DFT results

PBEsol run on cubic Cs₂NaAlF₆ (Fm-3m) finished: static dielectric constant = 7.5
PET-OMAD-S (machine-learned potential) run on hexagonal Al₅C₃N (P6₃mc), -1% uniaxial strain along [11-20] finished: cell volume per atom = 11.3 Å³/atom [experiment: unstrained Al5C3N (P63mc): volume 11.22 Å³/atom (diffraction)]
PET-OMAD-S (machine-learned potential) run on rhombohedral CaCdO₂ (R-3m) finished: lowest zone-center optical phonon frequency (negative if imaginary) = 132.0 1/cm, directionally averaged lattice thermal conductivity κL at room temperature = 6.947 W/(m K), lattice thermal conductivity perpendicular to the c axis at room temperature = 7.486 W/(m K), c-axis κ_lat at room temperature = 5.867 W/(m K), directionally averaged lattice thermal conductivity at room temperature without isotope scattering = 7.053 W/(m K)
PBEsol run on trigonal GaAlAs₂ (P3m1), +0.5% biaxial strain in the (0001) plane finished: strain-induced change in total energy = 0.480 meV atom⁻¹, mean in-plane normal stress in the tension-positive convention = 0.800 GPa